With r2SCAN+D3(BJ), we obtain for CdHgI4 (space group No. 115) a direction-averaged hole mass mh (harmonic mean) of 0.603 m_0. Calculations on Sn2GeSiO8 (space group I-4) with PBE yield a ΔEf of -1.76 eV/atom. Calculations on In8N7As (space group No. 8) with PET-MAD-S 1.6 (machine-learned potential) yield a lowest zone-centre optic mode frequency (negative when imaginary) of 46.34 cm^-1. With PBE, we obtain for GaAl5N6 (space group No. 157) ((11-20) biaxial strain, ε = +2%) an E_strained − E_unstrained of 10.28 meV per atom and an average of the two in-plane principal stresses (tension taken as positive) of 7.517 GPa. With HSE06, we obtain for an ultrathin sheet of TiCl3 a calculated band gap Eg of 2.64 eV. Calculations on Sc2Ge2Te5 (space group P-3m1) with PBEsol yield a calculated band gap Eg of 0.68 eV. With SCAN, we obtain for a sheet of Hf2ZrS3Se3 an IP of 6.13 eV. With SevenNet-0 (machine-learned potential), we obtain for YPbPS (space group P4/mmm) an atomic volume of 24.5 Å3/atom. Calculations on Ni4GeSi (space group Pmmn) (-1.6% uniaxial strain along [010]) with MACE-MPA-0 (machine-learned potential) yield an atomic volume of 11.3 Å3/atom. Calculations on HfZrO4 (space group No. 7) (+0.5% strain applied along the [100] axis) with r2SCAN yield an atomic volume of 11.7 Å3/atom. Calculations on Cu2Sb3Sn (space group No. 38) (under 1.5 GPa pressure) with r2SCAN (remark: doubtful) yield a lattice parameter along the a axis of 5.217 angstrom, a b of 3.271 angstrom, a calculated density of 7.509 g cm⁻³ and an average first-shell bond length around the Sb site of 3.200 angstrom. Calculations on TiTa2Ge2Si4 (space group C2) with PBE yield a calculated band gap Eg of 0.00 eV. With LDA, we obtain for GaN (space group No. 187) an atomic volume of 12.7 Å3/atom. Experimentally, GaN (P63mc) has a volume of 11.52 Å³/atom (diffraction). With optB88-vdW, we obtain for CdFeOS (space group No. 160) (uniaxial strain ∥ [0001]: -1.5%, transverse dimensions constant) an average electron speed at the Fermi level of 1.838 10⁵ m/s, an electron spin polarization in an energy window around EF of -55.08 % and a max. atomic spin moment ms of 3.308 μB. Calculations on Fe4Co (space group No. 69) ((001) biaxial strain, ε = +2%) with SevenNet-0 (machine-learned potential) (remark: doubtful: it relaxed to a cell whose proportions differ from the given one's by over 8%) yield an atomic volume of 11.1 Å3/atom. Calculations on In4BSb5 (space group Cm) with PBE (remark: doubtful) yield an average DOS within approximately ±0.2 eV of the Fermi level of 0.075 states/eV per atom. Calculations on Ta4S3Se5 (space group Pm) (-0.5% biaxial strain in the (001) plane) with PBE+D3(BJ) yield an E_strained − E_unstrained of 0.972 meV per atom and an average of the two in-plane principal stresses (tension taken as positive) of -1.160 GPa. Calculations on trigonal Te (+1.6% strain applied along the [1-100] axis) with PBEsol+D3 (remark: doubtful: the gap is so narrow that the bands may be crossed or inverted) yield a calculated band gap Eg of 0.02 eV. In experiments on unstrained Te (hexagonal, P3121), the band gap is 0.33 eV. With HSEsol, we obtain for InCu7O4 (space group P2/m) a calculated band gap Eg of 0.67 eV. With r2SCAN, we obtain for AuVOSe (space group No. 25) (remark: doubtful: it includes the strain energy of another functional's geometry) a ΔEf of -0.77 eV/atom. With HSE06@PBE, we obtain for Hf3ZrO8 (space group No. 111) (+2% equibiaxial strain in (001), other strain components zero) a calculated minimum direct band gap of 6.165 eV. With PBEsol, we obtain for HfTa3O8 (space group No. 12) a ΔEf of -2.87 eV/atom. With SevenNet-0 (machine-learned potential), we obtain for Cs2SiF6 (space group Fm-3m) an atomic volume of 20.7 Å3/atom. Measurements on Cs2SiF6 (Fm-3m) find a volume of 19.52 Å³/atom (diffraction). Calculations on GaAlS3 (space group R-3) with r2SCAN yield a ΔEf of -0.94 eV/atom. With PBE+rVV10L, we obtain for SnSi4Ge5 (space group No. 8) (+2.4% strain applied along the [001] axis) (remark: doubtful: the k-points may have missed a band edge, or a crossing of bands) a calculated band gap Eg of 0.20 eV. With PBE, we obtain for a sheet of Hg6Si2O7 (-1.2% uniaxial strain along a shortest lattice vector) a calculated minimum direct band gap of 2.215 eV. With HSEsol, we obtain for W2SSe3 (space group No. 187) a calculated minimum direct band gap of 1.460 eV. Calculations on TiMoN (space group No. 156) with PBEsol yield a ΔEf of -1.00 eV/atom. With MACE-MPA-0 (machine-learned potential), we obtain for Pb2InNbO6 (space group No. 38) a lowest zone-centre optic mode frequency (negative when imaginary) of 44.84 cm^-1. Calculations on TiSiC2 (space group No. 156) with GW (G0W0 from PBE) yield a calculated minimum direct band gap of 1.303 eV. Calculations on Pb2SbNbO6 (space group No. 38) ((001) biaxial strain, ε = -1.2%) with PBEsol yield an atomic volume of 16.0 Å3/atom. With PBEsol, we obtain for InGa3P3As (space group No. 156) a ΔEf of -0.30 eV/atom.